DFT results

Crystal, Space group, measured, Method, Debye temperature [K]
karelianite (vanadium(III) oxide), -, "Debye temperature = 625.2 K (α-Al2O3 type (trigonal), single crystal, 298 K, from elastic constants, from Hill average moduli, ultrasonic pulse)", r2SCANh, 697
CrB-type ZrNi, -, Debye temperature = 270 K (CrB type), r2SCANh, 301
Au, Fm-3m, "Debye temperature = 162 K (0 K, from elastic constants)", HSEsol, 156
rock-salt RbCl, Fm-3m, Debye temperature = 165 K, HSE06, 171
cubic ZnTe (zinc telluride), No. 216, "Debye temperature = 220 K (from elastic constants, from measured elastic constants)", B3LYP, 225
EuIr2Si2, I4/mmm, "Debye temperature = 270 K (single crystal, calorimetric, low-temperature specific heat)", r2SCAN0, 388
orpiment (arsenic(III) sulfide), No. 14, "As2S3 (amorphous): Debye temperature = 171 K (from elastic constants, sound velocities)", PBE0, 131
chalcopyrite copper gallium diselenide, No. 122, Debye temperature = 275 K (chalcopyrite), r2SCANh, 289
tetragonal ZrSiS (zirconium silicon sulfide), No. 129, -, B3LYP, 542
chalcopyrite cadmium silicon phosphide, -, Debye temperature = 282 K (chalcopyrite), PBE0, 399
fluorite-type cobalt disilicide, No. 225, Debye temperature = 510 K, r2SCAN0, 559
zinc-blende gallium arsenide, -, "Debye temperature = 345 K (calorimetric, low-temperature T^3 limit of the heat capacity)", B3LYP, 344
full-Heusler Ni2HfSn, Fm-3m, "Debye temperature = 280 K (calorimetric, low-temperature specific heat)", PBE0, 309
cubic KI (potassium iodide), No. 225, Debye temperature = 131 K (single crystal), HSE06+D3, 142
fluorite-type lutetium dihydride, -, Debye temperature = 361 K, HSEsol, 401
V₂CAs MAX phase, -, "Debye temperature = 444 K (211 MAX phase, calorimetric)", HSE06, 677